At the r²SCAN level, orthorhombic intermetallic NiCu in Pnma, No. 62 shows a cell volume per atom of 10.9 Å^3/atom.
At the r²SCAN level, MnCoAs2 in Pnnm shows a cell volume per atom of 15.5 Å^3/atom.
At the r2SCAN+rVV10 level, RbDyCdBr6 in P-31c shows a cell volume per atom of 36.2 Å^3/atom.
According to r²SCAN, hexagonal intermetallic SrLaIn in P6₃/mmc, No. 194 has a cell volume per atom of 34.7 Å^3/atom.
At the r2SCAN+rVV10 level, monoclinic Na₂CaIrCl₈ (sodium calcium iridium chloride) in P2/m, No. 10 shows a cell volume per atom of 24.7 Å^3/atom.
According to r²SCAN, orthorhombic intermetallic Sc₆Ga₅Al in Immm, No. 71 has a cell volume per atom of 18.7 Å^3/atom.
According to r²SCAN, monoclinic K₃VO₃S in P2₁/m, No. 11 has a cell volume per atom of 20.7 Å^3/atom.
According to r²SCAN, tetragonal intermetallic Zr₂CrPt₉ in P4/mmm, No. 123 has a cell volume per atom of 15.8 Å^3/atom.
According to r2SCAN+rVV10, Sn3P4 in R-3m has a cell volume per atom of 23.9 Å^3/atom.
According to r²SCAN, LaAu2GaSn in P4/nmm has a cell volume per atom of 22.5 Å^3/atom.
At the r²SCAN level, cubic Mg₇TiH₁₆ (magnesium titanium hydride) in Fm-3m, No. 225 shows a cell volume per atom of 8.5 Å^3/atom.
According to r²SCAN, cubic intermetallic Li₂MgPb in Fm-3m, No. 225 has a cell volume per atom of 19.4 Å^3/atom. Measurements on Li2MgPb (Fm-3m) find a volume of 19.49 Å³/atom (diffraction).
At the r²SCAN level, triclinic intermetallic CrAg₂Au₈ in P-1, No. 2 shows a cell volume per atom of 17.3 Å^3/atom.
According to r²SCAN, cubic intermetallic CeCd₃ in Fm-3m, No. 225 has a cell volume per atom of 24.3 Å^3/atom.
At the r2SCAN+rVV10 level, triclinic C₈H₃₂N₄O₁₆P₄ in P-1, No. 2 shows a cell volume per atom of 8.5 Å^3/atom.
According to r²SCAN, tetragonal intermetallic Y₂Cu₇Al in P-4m2, No. 115 has a cell volume per atom of 15.9 Å^3/atom.
According to r²SCAN, orthorhombic Zr₃NiIr₂InGa₂ in Amm2, No. 38 has a cell volume per atom of 17.2 Å^3/atom.
According to r2SCAN+rVV10, LiYUSe4 in Imma has a cell volume per atom of 28.3 Å^3/atom.
According to r²SCAN, CsB3O5 in P212121 has a cell volume per atom of 13.7 Å^3/atom. In experiments on it, the volume is 13.49 Å³/atom (diffraction).
At the r²SCAN level, Pd2Cu3Au3 in Immm shows a cell volume per atom of 14.7 Å^3/atom.
According to r2SCAN+U, KEuCu2F8 in I422 has a cell volume per atom of 13.9 Å^3/atom.
According to r²SCAN, tetragonal intermetallic Sr₂Ga₇Sn in P-4m2, No. 115 has a cell volume per atom of 22.3 Å^3/atom.
According to r²SCAN, hexagonal intermetallic CaRh₃Sn₂ in P6/mmm, No. 191 has a cell volume per atom of 19.7 Å^3/atom.
At the r2SCAN+rVV10 level, orthorhombic LiCeYS₄ (lithium cerium yttrium sulfide) in Imma, No. 74 shows a cell volume per atom of 25.2 Å^3/atom.